Computed values

Y2HfRh2 (P4/mbm), (100) surface, 6.9 Å film
functional: DFT-r2SCAN
surface energy: 1.85 J/m^2

Cu2AgAuGa4O8 (C2/m)
functional: DFT-r2SCAN
CBM effective mass: 0.55 mₑ

ScAgGa (P63/mmc), (11-20) surface, 8.9 Å film
functional: GAM
theoretical E_gap: 0.00 eV

RuIr2Co (I-4m2), Ag substituting for Ir (site 1 of 2), 1 in 16
functional: mBEEF
remark: doubtful: it includes the strain energy of another functional's geometry
substitution energy E_sub: 0.30 eV

SrRuO3 (P63/mmc)
functional: DFT-PBEsol
remark: doubtful
E_form: -1.88 eV atom⁻¹

IrSn (P-3m1), Sn-site Fe (FeSn), 1 in 18
functional: DFT-r2SCAN
remark: doubtful
substitution energy E_sub: 1.87 eV

Y5AgIn4 (P4/mmm), (101)-oriented surface, 10.5 Å film
functional: PET-MAD-S 1.6 (machine-learned potential)
surface energy: 1.26 J/m^2

MnAl (P4/mmm), Au substituting for Al, 1 in 16
functional: DFT-HSE06
near-Fermi-level density of states (DOS, window half-width ≈ 0.4 eV): 0.403 states/eV per atom
spin polarization near the Fermi level: -40.90 %
total spin magnetic moment of the cell: 54.75 μB
maximum site-projected spin moment: 3.685 μB

cesium hexachlorocerate(IV) (P-3m1), (0001)-oriented surface, 6.0 Å film
functional: DFT-HSE06
theoretical E_gap: 3.55 eV

KMnSb (P4/nmm), (100) surface, 4.5 Å film
functional: DFT-PBEsol
remark: not the ground state
workfunction: 2.34 eV

Li2Ga2SeTe3 (C2)
functional: MACE-MPA-0+D3(BJ) (machine-learned potential)
incompressibility: 36 GPa

Ga2Si2O7 (C2/m)
functional: HISS
theoretical minimum direct band gap: 6.893 eV

BaRhTeO6, (11-20)-oriented film, about 8 Å thick (on the ordered crystal's own axes), with S for the outermost O
functional: DFT-PBEsol
workfunction: 5.43 eV

RuPdGa2 (Fm-3m), (110)-oriented surface, 8.5 Å film
functional: HSEsol
workfunction: 4.88 eV

FePd2Pt2 (Cm)
functional: DFT-HSE06
E_form: -0.31 eV atom⁻¹

In3GaAl4P8 (Pm), neutral P vacancy (site 2 of 8), 32-atom cell, from the pure elements
functional: SevenNet-0+D3(BJ) (machine-learned potential)
E_form: 3.46 eV

Au2Ag3 (C2/m)
functional: DFT-PBEsol
V/N: 16.7 Å^3/atom

PdAu5In2 (Pbam), Sn substituting for In, 1 in 8
functional: HSEsol
near-Fermi-level density of states (DOS, window half-width ≈ 0.4 eV): 0.287 states/eV per atom

PdCuBr6 (C2/m)
functional: HSE06+D3(BJ)
theoretical E_gap: 1.34 eV

Sc2Pt10SbAs (I4/mmm)
functional: DFT (LDA)
theoretical E_gap: 0.00 eV

GaAl2N3 (P31m), (10-10) surface, 9.4 Å film
functional: sX-LDA
theoretical minimum direct band gap: 3.385 eV
measured: GaAl2N3 (alloy, P63mc): band gap 4.87 eV (film, optical transmittance and reflectance)

InSb2Se (R3m), isolated sheet, 1 layer
functional: DFT-r2SCAN
remark: doubtful: it includes the strain energy of another functional's geometry
E_form: -0.20 eV atom⁻¹

Sn2TeSe6 (C2/m), isolated sheet, 2 layers
functional: vdW-DF-C09
theoretical minimum direct band gap: 0.937 eV

cobalt(III) chloride, neutral vacant Co site (VCo) in a sheet, 32-atom cell
functional: HISS
total spin magnetic moment of the cell: 7 μB
maximum site-projected spin moment: 3.108 μB

delta′-dititanium nitride, Ti-site As (AsTi), 1 in 20
functional: DFT-r2SCAN
near-Fermi-level density of states (DOS, window half-width ≈ 0.4 eV): 0.504 states/eV per atom

V2Mo5 (C2/m), (100)-oriented surface, 9.6 Å film
functional: MACE-MPA-0 (machine-learned potential)
surface energy: 3.29 J/m^2

PdCo3SiGe3 (Cm), Pd-site Pt (PtPd), 1 in 4
functional: DFT-HSE06
near-Fermi-level density of states (DOS, window half-width ≈ 0.4 eV): 0.282 states/eV per atom

Al2GeO5 (Cmcm)
functional: rigid-ion Morse (force field)
remark: doubtful: it relaxed to a cell whose proportions differ from the given one's by over 8%
minimum optical phonon frequency ω_min at the Γ point (imaginary modes negative): 100.7 1/cm

Ga3AlSbAs3 (Amm2)
functional: DFT-r2SCAN
alloy formation enthalpy from the Amm2 parent compounds Ga3AlSb4 and Ga3AlAs4: 44.73 meV atom⁻¹

TiTaNb (P3m1), Ti-site Sc (ScTi), 1 in 9
functional: DFT-PBEsol
near-Fermi-level density of states (DOS, window half-width ≈ 0.4 eV): 1.415 states/eV per atom

FePt3Ni4 (Immm), (010) surface, 5.6 Å film
functional: r²SCAN+rVV10
workfunction: 5.19 eV

TaMoCo5Al (Amm2), neutral Co-on-Mo antisite (CoMo), 32-atom cell
functional: DFT-PBEsol
near-Fermi-level density of states (DOS, window half-width ≈ 0.4 eV): 0.916 states/eV per atom
spin polarization near the Fermi level: -10.96 %
total spin magnetic moment of the cell: 4.219 μB
maximum site-projected spin moment: 1.583 μB